Computed values

Crystal & Space group & Case & Method & Result & experiment \\
\hline
TiNbCu3 & I4mm & +2.25% shear strain between [110] and [001] & PET-OMat-S (machine-learned potential) & total energy per atom referenced to zero strain 1.660 meV/atom; shear stress τ 1.666 GPa & - \\
V$_2$PbP$_4$O$_{14}$ & P$\bar{1}$, #2 & - & SevenNet-l3i5 (machine-learned potential) & V/N 13.1 Å³/atom & volume 12.33 Å³/atom (diffraction) \\